| Compound | Symmetry | Case | Functional | Result | experiment |
|---|---|---|---|---|---|
| TiSi | Cmmm | - | DFT-PBE | unit-cell parameter a 3.642 Å; b 4.223 Å; c-axis length 3.802 Å; ρ 4.313 g cm⁻³; nearest-neighbor distance averaged over all atoms 2.633 Å | TiSi (orthorhombic, Pnma): density = 4.32 g/cm³ (theoretical density) |
| Mg3InAlO6 | R3m | external pressure of 10 GPa | DFT-PBEsol | unit-cell parameter a 3.253 Å; c-axis length 40.07 Å; ρ 4.216 g cm⁻³; nearest-neighbor distance averaged over all atoms 1.935 Å; average distance from the Mg site to its 4 nearest neighbors 1.943 Å | - |
| ZrO2 | P42/nmc | - | DFT-PBEsol | unit-cell parameter a 3.585 Å; c-axis length 5.178 Å; ρ 6.149 g cm⁻³; nearest-neighbor distance averaged over all atoms 2.074 Å; minimum distance from O to its nearest neighbors 2.074 Å; longest O–neighbour distance in the first coordination sphere 2.074 Å | a = 5.11 Å (tetragonal, face-centred fluorite-type cell), density = 6.1 g/cm³ (tetragonal, theoretical density) |
| RbNaO | P4/nmm | - | DFT-PBEsol | unit-cell parameter a 4.573 Å; c-axis length 6.404 Å; ρ 3.086 g cm⁻³; nearest-neighbor distance averaged over all atoms 2.336 Å; minimum distance from Na to its nearest neighbors 2.127 Å; longest Na–neighbour distance in the first coordination sphere 2.127 Å | - |
| CuPt-ordered In0.5Ga0.5Sb | - | ε_[11-20] = -2%, uniaxial | DFT-PBEsol | unit-cell parameter a 4.469 Å; c-axis length 22.01 Å; ρ 5.682 g cm⁻³; nearest-neighbor distance averaged over all atoms 2.685 Å; minimum distance from In to its nearest neighbors 2.767 Å; longest In–neighbour distance in the first coordination sphere 2.816 Å | - |
| FePdAs2Se2 | P21 | - | DFT-PBEsol | unit-cell parameter a 5.844 Å; b 5.839 Å; c-axis length 5.860 Å; ρ 7.808 g cm⁻³; nearest-neighbor distance averaged over all atoms 2.352 Å; angle between the a and c axes of the conventional cell 90.56 ° | - |
| Li4EuPt | Pmma | - | PBE+U | unit-cell parameter a 6.623 Å; b 4.725 Å; c-axis length 7.949 Å | - |
| TiMoSe2Te2 | P-6m2 | under biaxial strain of -1.6% in the (0001) plane | PBE+D3(BJ) | unit-cell parameter a 3.354 Å; c-axis length 13.44 Å; ρ 7.064 g cm⁻³; nearest-neighbor distance averaged over all atoms 2.643 Å; minimum distance from Ti to its nearest neighbors 2.742 Å; longest Ti–neighbour distance in the first coordination sphere 2.742 Å | - |
| Ga3B3N5As | P3m1 | under biaxial strain of +1.5% in the (0001) plane | r²SCAN+rVV10 | unit-cell parameter a 2.849 Å; c-axis length 17.69 Å; ρ 5.162 g cm⁻³; nearest-neighbor distance averaged over all atoms 1.723 Å; minimum distance from N to its nearest neighbors 1.504 Å; longest N–neighbour distance in the first coordination sphere 1.732 Å | - |
| beta′-AgZn | Pm-3m | -1% uniaxial strain along [111] | DFT (r2SCAN) | unit-cell parameter a 3.137 Å; ρ 9.318 g cm⁻³; nearest-neighbor distance averaged over all atoms 2.694 Å; minimum distance from Ag to its nearest neighbors 2.694 Å; longest Ag–neighbour distance in the first coordination sphere 2.725 Å; mean strain normal to the load axis 0.275 % | unstrained AgZn (β', cP2, Pm-3m): a = 3.16 Å |
| WGeSi | I4mm | under biaxial strain of +1.5% in the (001) plane | DFT-PBEsol | unit-cell parameter a 3.306 Å; c-axis length 7.964 Å; ρ 10.86 g cm⁻³; nearest-neighbor distance averaged over all atoms 2.622 Å; minimum distance from Ge to its nearest neighbors 2.610 Å; longest Ge–neighbour distance in the first coordination sphere 2.711 Å | - |
| Gd3Si2O8Br | Ima2 | - | PBE+U | unit-cell parameter a 18.36 Å; b 6.353 Å; c-axis length 7.014 Å | - |
| Sn5S8Se2 | P3m1 | - | PBE+D3(BJ) | unit-cell parameter a 3.698 Å; c-axis length 29.16 Å; ρ 4.847 g cm⁻³; nearest-neighbor distance averaged over all atoms 2.603 Å | - |
| ordered Hf0.5Ti0.5N | P-6m2 | - | DFT-PBE | unit-cell parameter a 3.064 Å; c-axis length 5.292 Å; ρ 9.820 g cm⁻³; nearest-neighbor distance averaged over all atoms 2.194 Å | - |
| Ga4Al2P3Sb3 | P-4m2 | - | DFT-PBE | unit-cell parameter a 4.141 Å; c-axis length 17.61 Å; ρ 4.350 g cm⁻³; nearest-neighbor distance averaged over all atoms 2.494 Å; minimum distance from Al to its nearest neighbors 2.439 Å; longest Al–neighbour distance in the first coordination sphere 2.638 Å | - |
| Co2WMoO8 | P2 | ε_[100] = -3.6%, uniaxial | DFT-PBE | unit-cell parameter a 4.481 Å; b 5.800 Å; c-axis length 4.994 Å; ρ 6.725 g cm⁻³; nearest-neighbor distance averaged over all atoms 1.889 Å; minimum distance from Mo to its nearest neighbors 1.801 Å | - |
| ScSbSeTe2 | - | 2D sheet | DFT (r2SCAN) | unit-cell parameter a 4.148 Å; nearest-neighbor distance averaged over all atoms 2.862 Å; thickness excluding van der Waals radii 6.951 Å; minimum distance from Sb to its nearest neighbors 2.795 Å; longest Sb–neighbour distance in the first coordination sphere 2.795 Å | - |
| NbS2Cl2 | C2/m | -1.6% uniaxial strain along [100] | r²SCAN+D3(BJ) | unit-cell parameter a 6.148 Å; b 11.15 Å; c-axis length 6.624 Å; ρ 3.559 g cm⁻³; nearest-neighbor distance averaged over all atoms 2.318 Å; minimum distance from S to its nearest neighbors 2.000 Å | NbS2Cl2 (C2/m): a = 6.278, b = 11.091, c = 6.693 Å (crystal structure determination, on the paper's own axes); unstrained NbS2Cl2 (monoclinic, C2/m): density = 3.45 g/cm³ (X-ray density) |
| Ti2S3O | Amm2 | ε_[010] = -0.8%, uniaxial | DFT-PBEsol | unit-cell parameter a 3.267 Å; b 8.180 Å; c-axis length 7.227 Å; ρ 3.576 g cm⁻³; nearest-neighbor distance averaged over all atoms 2.166 Å; minimum distance from O to its nearest neighbors 1.926 Å | - |
| B4N3P | Amm2 | - | DFT-PBEsol | unit-cell parameter a 2.721 Å; b 5.511 Å; c-axis length 7.778 Å; ρ 3.310 g cm⁻³; nearest-neighbor distance averaged over all atoms 1.629 Å | - |
| ordered Sn0.1Si0.4Ge0.5 | Cm | ε_[010] = -1.5%, uniaxial | DFT-PBEsol | unit-cell parameter a 13.24 Å; b 3.936 Å; c-axis length 9.798 Å; ρ 4.426 g cm⁻³; nearest-neighbor distance averaged over all atoms 2.411 Å; minimum distance from Sn to its nearest neighbors 2.571 Å | - |
| SiAsCl | Ima2 | external pressure of 1 GPa | PBE+D3(BJ) | unit-cell parameter a 5.679 Å; b 9.219 Å; c-axis length 5.704 Å; ρ 3.080 g cm⁻³; nearest-neighbor distance averaged over all atoms 2.292 Å; minimum distance from Cl to its nearest neighbors 2.348 Å | - |
| PdTaNbSe6 | - | 2D sheet | DFT (LDA) | unit-cell parameter a 3.308 Å; b 18.53 Å; nearest-neighbor distance averaged over all atoms 2.502 Å; thickness excluding van der Waals radii 3.912 Å; minimum distance from Pd to its nearest neighbors 2.428 Å; longest Pd–neighbour distance in the first coordination sphere 2.436 Å | - |
| ordered Hf0.375Ti0.625N | Pmmm | - | DFT-PBE | unit-cell parameter a 4.379 Å; b 4.385 Å; c-axis length 8.771 Å; ρ 8.743 g cm⁻³; nearest-neighbor distance averaged over all atoms 2.156 Å; minimum distance from Hf to its nearest neighbors 2.161 Å | - |
| FePtAs | P-62m | - | DFT-PBE | unit-cell parameter a 7.382 Å; c-axis length 2.852 Å; ρ 12.06 g cm⁻³; nearest-neighbor distance averaged over all atoms 2.504 Å; minimum distance from Fe to its nearest neighbors 2.506 Å; longest Fe–neighbour distance in the first coordination sphere 2.875 Å | - |
| NbWMo2Se8 | Pmm2 | under biaxial strain of -1.6% in the (010) plane | PBE+D3(BJ) | unit-cell parameter a 3.264 Å; b 12.70 Å; c-axis length 5.654 Å; ρ 7.798 g cm⁻³; nearest-neighbor distance averaged over all atoms 2.530 Å; minimum distance from Mo to its nearest neighbors 2.524 Å | - |
| Pt3Ge | Fm-3m | external pressure of 15 GPa | DFT (r2SCAN) | unit-cell parameter a 6.154 Å; ρ 18.75 g cm⁻³; nearest-neighbor distance averaged over all atoms 2.665 Å; average distance from the Pt site to its 8 nearest neighbors 2.665 Å | - |
| MnFeV4O12 | C2 | - | PBE+U | unit-cell parameter a 10.29 Å; b 9.258 Å; c-axis length 5.952 Å; angle between the a and c axes of the conventional cell 110.7 ° | - |
| orthorhombic WTe2 | - | ε_[010] = +1%, uniaxial | r²SCAN+D3(BJ) | unit-cell parameter a 3.494 Å; b 6.336 Å; c-axis length 14.19 Å; ρ 9.284 g cm⁻³; nearest-neighbor distance averaged over all atoms 2.743 Å; minimum distance from W to its nearest neighbors 2.703 Å | WTe2 (orthorhombic Td, Pmn21): a = 3.496, b = 6.282, c = 14.073 Å (earlier experimental lattice parameter, on the paper's own axes); unstrained WTe2 (orthorhombic, Pmn21): density = 9.51 g/cm³ |
| Ca2ZnO2Cl2 | I4/mmm | external pressure of 5 GPa | DFT-PBEsol | unit-cell parameter a 3.900 Å; c-axis length 13.91 Å; ρ 3.902 g cm⁻³; nearest-neighbor distance averaged over all atoms 2.277 Å; minimum distance from Zn to its nearest neighbors 1.950 Å; longest Zn–neighbour distance in the first coordination sphere 1.950 Å | - |
| Cu2InAlO4 | P-3m1 | -1% uniaxial strain along [0001] | DFT-PBE | unit-cell parameter a 3.122 Å; c-axis length 11.55 Å; ρ 5.668 g cm⁻³; nearest-neighbor distance averaged over all atoms 1.910 Å; minimum distance from In to its nearest neighbors 2.152 Å; longest In–neighbour distance in the first coordination sphere 2.152 Å | - |
| PtNi3 | P2/m | - | DFT-PBE | unit-cell parameter a 2.591 Å; b 4.325 Å; c-axis length 4.445 Å; ρ 12.38 g cm⁻³; nearest-neighbor distance averaged over all atoms 2.501 Å; angle between the a and c axes of the conventional cell 91.95 ° | - |